Computed values

monoclinic InZn₂AgSe₄ (Pm, No. 6), -3.6% biaxial strain in the (001) plane; TPSS (remark: doubtful: so small a gap may close between the k-points); calculated band gap: 0.1 eV
tetragonal Al₂YLaO₆ (I-42m, No. 121); MACE-MPA-0 (machine-learned potential) (remark: without LO-TO splitting); highest zone-center phonon frequency: 738 cm-1
orthorhombic BiPb₂ScO₆ (Imm2, No. 44); SevenNet-0 (machine-learned potential); volume: 15 Å³/atom
cubic Fe₂RbO₆ (Fd-3m, No. 227); PBEsol; density of states within about 0.4 eV of the Fermi level: 0.455 states/eV per atom; spin polarisation near the Fermi level: -23.08 %; largest spin moment on one atom: 2.067 μB
hexagonal W₂SSe₃ (P-6m2, No. 187), -2% uniaxial strain along [11-20]; PET-MAD-S 1.6+D3(BJ) (machine-learned potential); energy relative to the unstrained cell: 5.055 meV/atom; uniaxial stress, positive in tension: -4.089 GPa
tetragonal Au₂Hf (I4/mmm, No. 139), at 8 GPa; r²SCAN; calculated band gap: 0.0 eV
tetragonal Sn₂GeSi (P-4m2, No. 115), -1% biaxial strain in the (001) plane; PBEsol (remark: doubtful: the k-mesh, or the interpolation on it, may be too coarse; without LO-TO splitting); highest zone-center phonon frequency: 331 cm-1
monoclinic Hg₂BaSi₂Te₇ (Pc, No. 7); PBEsol; formation energy: -0.3 eV/atom
orthorhombic PbCsClI₂ (Pmmm, No. 47); PET-OMat-S (machine-learned potential); bulk modulus: 14 GPa
Al2AsSb (R3m), +1% biaxial strain in the (11-20) plane; CHGNet 0.3.0 (machine-learned potential); energy relative to the unstrained cell: 0.648 meV/atom; mean in-plane stress, positive in tension: 0.357 GPa
orthorhombic SnGeN₂ (Ima2, No. 46), -2.25% biaxial strain in the (001) plane; r²SCAN; hole mass (harmonic mean over directions): 0.562 m_e; energy relative to the unstrained cell: 12.16 meV/atom; mean in-plane stress, positive in tension: -6.160 GPa
cubic ZnTeO₄ (F-43m, No. 216); PBEsol (remark: without LO-TO splitting); highest zone-center phonon frequency: 884 cm-1
MnPSe3 (R-3); rev-vdW-DF2; largest spin moment on one atom: 4.119 μB; vs experiment: ordered moment = 3.6 μB (for Mn, 1.5 K, neutron powder diffraction)
monoclinic SnGeSi₄O₁₂ (C2, No. 5), -1.6% biaxial strain in the (001) plane; RPBE; calculated band gap: 3.9 eV
rhombohedral Ga₄BAs₅ (R3m, No. 160); GFN1-xTB (tight binding); volume: 22 Å³/atom
orthorhombic Pb₂AsVO₆ (Amm2, No. 38), on the lattice of Pb2SbVO6; SCAN (remark: doubtful); density of states within about 0.2 eV of the Fermi level: 0.215 states/eV per atom
Pb2ZrTiO6 (P4/mmm); SevenNet-0 (machine-learned potential) (remark: without LO-TO splitting); highest zone-center phonon frequency: 713 cm-1
trigonal Zn₂SeTe (P3m1, No. 156), +2% biaxial strain in the (10-10) plane; Stillinger-Weber (force field); energy relative to the unstrained cell: 7.617 meV/atom; mean in-plane stress, positive in tension: 2.314 GPa
tetragonal SnMgO₂ (P4/nmm, No. 129); r²SCAN; calculated band gap: 1.8 eV
ThRh2Si2 (I4/mmm), -1.2% biaxial strain in the (100) plane; PET-OMat-S (machine-learned potential) (remark: without LO-TO splitting); highest zone-center phonon frequency: 416 cm-1
trigonal GeSi₅ (P3m1, No. 156), +2% biaxial strain in the (0001) plane; PBE; hole mass (harmonic mean over directions): 0.203 m_e; energy relative to the unstrained cell: 10.58 meV/atom; mean in-plane stress, positive in tension: 3.908 GPa
monoclinic Zn₂Mg₅O₇ (C2/m, No. 12), +3% uniaxial strain along [010]; r²SCAN+D4; calculated smallest direct gap: 4.354 eV
cubic Ga₄AsP₃ (P-43m, No. 215), +2.4% uniaxial strain along [110]; PET-MAD-S 1.6 (machine-learned potential); volume: 21 Å³/atom
cubic VZr₃C₄ (Pm-3m, No. 221), -1% biaxial strain in the (110) plane; LDA; volume: 11 Å³/atom